Formula  Space group  System  measured  Theory  Remark  Result
ordered W$_{0.5}$Mo$_{0.5}$Te$_{2}$  P-6m2  -  -  rev-vdW-DF2  -  cell length a 3.549 Å; unit-cell parameter c 14.10 Å; volumetric mass density 8.529 g cm⁻³; average nearest-neighbor distance 2.741 Å; minimum distance from Mo to its nearest neighbors 2.738 Å; longest Mo–X distance (X = first-shell neighbor) 2.738 Å
HfSi$_{5}$C$_{5}$Sn  P3m1  under an applied pressure of 15 GPa  -  GGA-PBEsol  doubtful  N(E) within ~0.4 eV of E$_{F}$ 0.200 states/eV per atom
RbKBi$_{2}$O$_{4}$  C2  -  -  SevenNet-0+D3(BJ) (machine-learned potential)  -  compression modulus 27 GPa
ordered Ge$_{0.25}$Si$_{0.75}$O$_{2}$  C2/m  uniaxial strain ε = +2% along [001]  -  GGA-PBE  -  electron effective mass 0.42 m_e
LiPd2Si  Fm-3m  -  -  r2SCAN meta-GGA  -  N(E) within ~0.2 eV of E$_{F}$ 0.393 states/eV per atom; mean Fermi velocity ⟨v$_{F}$⟩ 8.205 10⁵ m/s; modulus of rigidity (Hill average) 46.81 GPa; E$_{VRH}$ 127.4 GPa; C11 181.0 GPa; C12 137.7 GPa
NaCl-type rubidium bromide  -  -  volume 40.65 Å³/atom (diffraction)  PBE+D3(BJ)  -  mean atomic volume 41.0 Å³ per atom
CuBiO$_{2}$  P3m1  -  -  GGA-PBE  doubtful  mean high-frequency relative permittivity 8.090; static refractive index n(0) averaged over directions 2.844
TiSiC$_{2}$  P6$_{3}$mc  -  -  GGA-PBE  -  mean atomic volume 11.8 Å³ per atom
zinc-blende GaAs  F-43m  -  volume 22.59 Å³/atom (diffraction)  vdW-DF-C09  -  mean atomic volume 23.5 Å³ per atom
Zn$_{2}$PI  P3m1  -  -  PBE+D3(BJ)  -  electron effective mass 0.18 m_e
Mg$_{2}$CdZn$_{3}$Te$_{6}$  P3m1  -  -  PET-MAD-S 1.6 (machine-learned potential)  without LO-TO splitting  highest phonon wavenumber at q = 0 (without LO–TO splitting) 295 1/cm
Cs$_{3}$KAg$_{2}$Sb$_{2}$  Pm  biaxially strained by -3% in the (001) plane  -  HSE06@PBE  -  calculated band gap 1.63 eV
ordered Sc$_{0.5}$In$_{0.5}$N  P3m1  biaxially strained by -3% in the (0001) plane  -  revPBE+D3(BJ)-ATM  -  calculated lowest direct bandgap 1.545 eV
orthorhombic silicon diselenide  -  biaxially strained by +1% in the (100) plane  -  r²SCAN+D3(BJ)  -  electron effective mass 0.69 m_e
ordered Ga$_{0.5}$Al$_{0.5}$P  P3m1  -  -  PBE+D3  without LO-TO splitting  highest phonon wavenumber at q = 0 (without LO–TO splitting) 434 1/cm
zinc-blende germanium carbide  F-43m  -  -  rSCAN  doubtful: it includes the strain energy of another functional's geometry  E$_{form}$ 0.32 eV atom⁻¹
NiSnS$_{3}$  R3m  -  -  rev-vdW-DF2  -  volumetric mass density 4.917 g cm⁻³; average nearest-neighbor distance 2.429 Å; cell length a 3.573 Å; unit-cell parameter c 25.07 Å; mean Ni-site bond distance (CN = 6) 2.346 Å
Heusler FeCo$_{2}$In  Fm-3m  under an applied pressure of 9 GPa  -  DFT-LDA  doubtful  N(E) within ~0.2 eV of E$_{F}$ 0.322 states/eV per atom; spin polarisation near the Fermi level 22.30 %
Sb$_{4}$Si$_{3}$O$_{12}$  I-43d  -  -  GGA-PBEsol  -  hole effective mass m$_{h}$* harmonically averaged over directions 1.805 m_e
ordered Ge$_{2.5}$Sn$_{0.5}$N$_{4}$  I-4  -  -  GGA-PBEsol  -  mean atomic volume 11.9 Å³ per atom
CaGa$_{2}$  Imma  -  -  GGA-PBEsol  doubtful  mean atomic volume 20.5 Å³ per atom
ordered Sn$_{0.5}$Ge$_{0.5}$N  I-42d  -  -  r2SCAN meta-GGA  doubtful  N(E) within ~0.2 eV of E$_{F}$ 0.024 states/eV per atom
Y$_{2}$Ag$_{2}$Mn$_{3}$O$_{10}$  I4/mmm  -  -  r2SCAN meta-GGA  -  total magnetic moment per atom 0.53 Bohr magnetons per atom
PbSb2O6-type CaSb2O6  P-31m  -  -  GGA-PBEsol  -  electron effective mass 0.39 m_e